DFT results

According to HSE06 hybrid DFT, the Mo-Au-Zn compound MoAuZn [P4mm] (remark: without LO-TO splitting) has a highest zone-center phonon of 222 cm⁻¹.

At the DFT (PBEsol) level, CoNi3Cu2Sn2 [Fmmm] shows a lowest optical phonon at the zone centre (negative if imaginary) of 73.75 cm⁻¹.

At the r2SCAN-L level, the strontium gold germanide Sr₂Au₃Ge [R3̄m] shows a volume of 23.2 Å³ per atom.

According to PET-OMat-S (machine-learned potential), the Al-Sc-Ru compound AlSc₃Ru₂ [P4/mmm] has a lowest optical phonon at the zone centre (negative if imaginary) of 104.3 cm⁻¹.

Experiment gives unstrained KNbO3 (P4mm) a volume of 12.98 Å³/atom (diffraction). At the PET-OMat-S+D3(BJ) (machine-learned potential) level, rhombohedral KNbO₃ (+0.8% biaxial strain in the (11-20) plane) shows a volume of 13.5 Å³ per atom.

According to SevenNet-0 (machine-learned potential), the Ta-Nb-Ru-Cu compound TaNbRu₄Cu₂ [I4/mmm] (remark: without LO-TO splitting) has a highest zone-center phonon of 229 cm⁻¹.

According to r2SCAN meta-GGA, Pb₄SeS₂Te [C2/m] has a highest zone-centre vibration of the computed cell of 183.1 cm⁻¹ and an energy of mixing from Pb4S3Te and Pb4Se3Te in the C2/m structure of -1.844 meV/atom.

According to SevenNet-0+D3(BJ) (machine-learned potential), SrSnSeO₆ [P312] (remark: without LO-TO splitting) has a highest zone-center phonon of 647 cm⁻¹.